Calculated properties

* Cs2Ac2SeS3 (Pm, no. 6): PBEsol (remark: without LO-TO splitting) highest zone-center phonon frequency 227 cm-1
* LuScSe2O6F2 (Pm, no. 6): HSE06 calculated band gap 5.38 eV
* CaMg2NSb (P4/mmm, no. 123): HSE06 formation energy -0.83 eV/atom
* La2Ni2AlSi (P4mm): PET-OMat-S (machine-learned potential) volume 20.9 Å³/atom
* Sr2ZnSeO6 (Fm-3m, no. 225): r2SCAN calculated band gap 0.73 eV
* HfSnPtSe6 (Cm, no. 8), in the unit cell of TiSnPtSe6: HSE06+D3(BJ) calculated band gap 1.03 eV
* Ga5Al2SbAs6 (R3m, no. 160), uniaxial strain ε = +1% along [11-20]: HISS+SOC volume 23.4 Å³/atom
* KPS (P2_1/m, no. 11): optPBE-vdW hole mass (harmonic mean over directions) 0.495 m_e
* GaSnO2 (R-3m, no. 166): r2SCAN phonon-limited resistivity at 300 K 7.8 μΩ cm
* NbW4Mo (Amm2, no. 38): HSE06 volume 16.0 Å³/atom
* GaInS2 (R3m): PET-OMAD-S (machine-learned potential) (remark: without LO-TO splitting) highest zone-center phonon frequency 246 cm-1
* Nb2Mo4IrGa (Pm, no. 6): PBEsol volume 15.5 Å³/atom
* SrRuO3 (I4/mcm), +1% biaxial strain in the (110) plane, other dimensions held: LDA net magnetic moment 0.28 μB/atom; vs measured: unstrained SrRuO3 (orthorhombic distorted perovskite (GdFeO3 type), Pnma): saturation moment per atom 0.28 μB (high-field magnetization)
* Sc3AsS2Se4 (Cm), +0.75% uniaxial strain along [010]: LDA volume 21.4 Å³/atom
* Y2ZnTiO6 (R-3, no. 148): MS-B86bl calculated band gap 3.42 eV
* BaAgAl2 (R-3m): r2SCAN-L formation energy -0.24 eV/atom
* LaCr2SiGeC (P4mm): MN15-L net magnetic moment 0.75 μB/atom
* Pd4Mg3In5 (P-43m, no. 215): HISS calculated band gap 0.00 eV
* Zr2ZnC (R-3m): LAK density of states within about 0.2 eV of the Fermi level 0.340 states/eV per atom, mean Fermi velocity 4.802 10⁵ m/s
* La2AgAuO6 (Pm, no. 6): PBEsol (remark: doubtful) static dielectric constant 14.7
* HfRh4Zn2Al (P4/mmm, no. 123): r2SCAN density 10.97 g/cm³, mean distance to the nearest neighbour 2.618 Å, lattice constant a 4.290 Å, lattice constant c 6.148 Å, mean distance from the Al site to its 8 nearest neighbours 2.596 Å
* V2H (I41/amd): SG4 volume 9.4 Å³/atom
* RbLi2InBr6 (R-3): r2SCAN+D3(BJ)-ATM mean electronic relative permittivity 2.876, long-wavelength refractive index (mean over directions) 1.696, birefringence (extraordinary less ordinary index) -0.140
* Ti2Ga (I4/mmm): N12 formation energy -0.41 eV/atom; vs measured: Ti2Ga (P63/mmc): formation enthalpy -117 kJ/mol (give or take 0.015, by high-temperature direct synthesis calorimetry)
* ZrVAl2 (P4/mmm): HSE06 elastic constant C33 181.3 GPa, elastic constant C44 118.4 GPa, Poisson's ratio (Hill average) 0.266, longitudinal speed of sound in a polycrystal 6.715 km/s, transverse speed of sound in a polycrystal 3.790 km/s, elastic Debye temperature 493.2 K
* Li2Sr2PAs (P-6m2, no. 187), in the unit cell of Li2Ba2PAs: HSE06 calculated band gap 1.44 eV
* TiNb2Au9 (P-3m1, no. 164): r2SCAN (remark: doubtful: two programs disagree under PBEsol) density 15.51 g/cm³, lattice constant c 7.179 Å
* Ti2PdAu (Fm-3m, no. 225): RPA@r2SCAN formation energy -0.39 eV/atom
* TlAuI2 (C2/m, no. 12), uniaxial strain ε = +1% along [001]: DD-r2SCANH calculated smallest direct gap 3.530 eV
* SrMg2F6 (P-31m, no. 162): PBEsol (remark: doubtful) hole mass (harmonic mean over directions) 5.601 m_e
* In4Ga3P7 (R3m, no. 160): PBEsol (remark: doubtful) mean electronic relative permittivity 11.34, mean lattice thermal conductivity at 300 K 26.42 W/(m K), lattice thermal conductivity across the c axis at 300 K 28.86 W/(m K), lattice thermal conductivity along the c axis at 300 K 21.53 W/(m K), mean lattice thermal conductivity at 300 K with a single isotope of each element 26.89 W/(m K), long-wavelength refractive index (mean over directions) 3.368
* alpha-bismuth(III) selenide, uniaxial strain ε = -4.5% along [0001]: rVV10 lowest optical phonon at the zone centre (negative if imaginary) 42.62 cm⁻¹